DFT results

Calculations on thortveitite-type yttrium disilicate with DFT (PBEsol) yield a lattice constant a of 6.854 angstrom, a b lattice parameter of 8.966 angstrom, a cell parameter along the c axis of 4.740 angstrom, a theoretical density of 4.030 g/cc, an average nearest-neighbor distance of 1.746 angstrom and a cell angle beta (conventional cell) of 101.8 degrees. As measured, Y2Si2O7 (C2/m) has a = 6.9, b = 8.98, c = 4.72 Å (on the paper's own axes) and a density of 4.05 g/cm³ (keiviite, monoclinic, thortveitite group).
Calculations on 1T-VSe2 (P-3m1) (-1.6% biaxial strain in the (0001) plane) with rVV10 yield a volume of 20.4 A^3/atom.
With rev-vdW-DF2, we obtain for IrGa2 (P-62m) a mean density of states in a window of roughly ±0.2 eV centred on E_F of 0.377 states/eV per atom.
Calculations on GaB3P3Sb (Cm) with PET-OMat-S (machine-learned potential) yield an incompressibility of 114 GPa.
With DFT (r2SCAN), we obtain for Mg4SnS4Te (R3m) (on the lattice of Cd4SnS4Te) a lowest q = 0 optical phonon frequency ν_opt (minus sign if imaginary) of 39.74 cm^-1.
With hybrid DFT (HSE06), we obtain for Ca2SiAl (Cmcm) (on the lattice of Ca2GaAl) a calculated band-gap energy of 0.00 eV.
Calculations on NaAgPtF6 (P312) with PET-MAD-S 1.6+D3(BJ) (machine-learned potential) yield an elastic stiffness coefficient c44 of 9.29 GPa, a Poisson's ratio (Hill) of 0.362, a longitudinal sound velocity v_l (polycrystalline) of 2.925 km s⁻¹, a v_t (polycrystal) of 1.359 km s⁻¹ and a Debye temperature from elastic constants of 186.1 K.
Calculations on YRhC2 (Amm2) (-1% uniaxial strain along [010]) with DFT (PBEsol) yield a lowest q = 0 optical phonon frequency ν_opt (minus sign if imaginary) of 156.2 cm^-1.